Computed values

* LiCu₂AgZrSe₄ (space group P4̄2m), shear strain of +3% between the [001] and [100] directions: LDA theoretical minimum direct band gap 1.286 eV
* Hf₂MoGe₂ (hafnium molybdenum germanide) (space group P4/mbm): SG4 ΔHf -0.7 eV atom⁻¹
* ordered GaSe₀.₅S₀.₅ (space group P3̄m1): r2SCAN+D3(BJ) (remark: without LO-TO splitting) highest Γ-point phonon frequency 347 cm-1; vs lab value: GaSe0.5S0.5 (alloy, layered hexagonal, P63/mmc): highest zone-centre phonon = 340 cm⁻¹ (Raman spectroscopy)
* Mg₂ZnHgSe₄ (magnesium zinc mercury selenide) (space group Cm), [100] axis strained uniaxially by +1%: PBEsol average volume per atom 26 Å³ per atom
* ZrSn₂PtSe₈ (zirconium tin platinum selenide) (space group P2/m), under 3 GPa: HSE06+D3 theoretical bandgap energy 0.6 eV
* UAsTe (space group P4/nmm), (001) biaxial strain, ε = +4.5%: AM05+SOC density of electronic states g(E) within roughly 0.2 eV on either side of the Fermi level 1.900 states/eV per atom, largest local spin magnetic moment μ_spin 1.623 μB, largest orbital moment magnitude on any atom 2.819 μB; vs lab value: unstrained UAsTe (I4/mmm): ordered moment = 1.29 μB (for U, neutron diffraction)
* calcium orthovanadate (Ca₃V₂O₈) (space group C2/m), [010] axis strained uniaxially by -2.25%: vdW-DF theoretical bandgap energy 3.5 eV; vs lab value: unstrained Ca3V2O8 (R3c): optical gap = 3.5 eV (fundamental absorption boundary, optical absorption)
* Ir₃PtPd₃Al intermetallic (space group C2/c): PBEsol ρ 16.32 g/cm3, ⟨dNN⟩ 2.693 angstrom, a-axis lattice constant 5.425 angstrom, lattice constant b 15.46 angstrom, unit cell dimension c 5.424 angstrom, conventional unit cell angle β 90.11 °
* TaSi₅Ge₆ (space group C222): r2SCAN ρ 4.733 g/cm3, ⟨dNN⟩ 2.420 angstrom, a-axis lattice constant 5.580 angstrom, lattice constant b 16.97 angstrom, unit cell dimension c 5.610 angstrom, average Ta-site bond length (4 nearest neighbors) 2.523 angstrom
* HfCuIr₂Co₂Al₂ (space group P4̄m2): SOGGA (remark: doubtful: it includes the strain energy of another functional's geometry) ΔHf -0.5 eV atom⁻¹
* SrZn₅P₄ (strontium zinc phosphide) (space group P3̄m1): MACE-MPA-0 (machine-learned potential) ΔHf -0.4 eV atom⁻¹
* PtS₂O₈ (space group C2/m): r2SCAN+rVV10 a-axis lattice constant 9.575 angstrom, lattice constant b 6.494 angstrom, unit cell dimension c 4.553 angstrom, ρ 4.629 g/cm3, ⟨dNN⟩ 1.525 angstrom, conventional unit cell angle β 101.1 °
* Al₇PSb₆ (space group I4̄m2): r2SCAN bulk modulus B 59 GPa
* PtPd₂In intermetallic (space group P4/mmm): optB88-vdW bulk modulus B 154 GPa
* Zn₃Hg₂S₄Te (space group Imm2): PBEsol ΔHf -0.5 eV atom⁻¹
* LaPS (space group Pnma): r2SCAN average volume per atom 23 Å³ per atom
* Rh₇Sn intermetallic (space group Fm3̄m): r2SCAN density of electronic states g(E) within roughly 0.2 eV on either side of the Fermi level 0.961 states/eV per atom
* MgZn5Se2Te4 (space group P3m1), +2.25% uniaxial strain along [1-100]: PBEsol elastic strain energy 2.396 meV/atom, tension-positive uniaxial stress 1.340 GPa
* Co5Ge2Si3 (space group P2/m): WC (remark: doubtful: it includes the strain energy of another functional's geometry) ΔHf -0.3 eV atom⁻¹
* BiSeI (space group P21/m): LAK electron band mass 0.27 m_e
* La4PdIrSn8 (space group Cm): BEEF-vdW density of electronic states g(E) within roughly 0.4 eV on either side of the Fermi level 0.529 states/eV per atom
* HfZrPtSe6 (space group Cm): r2SCAN directionally averaged hole effective mass (harmonic mean) 0.490 m_e
* Pd₈Sn₃ intermetallic (space group C2/m), [100] axis strained uniaxially by +4.5%: r2SCAN average volume per atom 16 Å³ per atom
* Nb₅Pd intermetallic (space group P4/mmm): PET-OMAD-S (machine-learned potential) (remark: without LO-TO splitting) highest Γ-point phonon frequency 214 cm-1
* NaCl-type hafnium carbide: BLYP (remark: without LO-TO splitting) highest Γ-point phonon frequency 390 cm-1
* Mn3GeTe4 (space group I-42m): HSE06 (remark: not the ground state) theoretical bandgap energy 0.9 eV
* Pd10SeS7 (space group P1): r2SCAN distance from palladium to the furthest atom in its first coordination sphere 2.700 angstrom
* Ni₂RuTaO₆ (nickel ruthenium tantalum oxide) (space group R3): LAK net magnetic moment μ 0.1 μB/atom
* ErTaO4 (space group P2/c), on the lattice of ScTaO4: PBEsol net magnetic moment μ 0.5 μB/atom
* Ta2W3CrN6 (space group C2/m): PBEsol average volume per atom 10 Å³ per atom
* kesterite CZTSe (space group I4̄): GAM ΔHf -0.3 eV atom⁻¹; vs lab value: formation enthalpy = -392 kJ/mol, or -0.5079 eV/atom (calorimetry of direct synthesis from the elements)
* Ba₃IrO₆ (barium iridium oxide) (space group C2/m), (010) biaxial strain, ε = -2.4%: r2SCAN (remark: doubtful: two programs disagree under PBEsol) net magnetic moment μ 0.3 μB/atom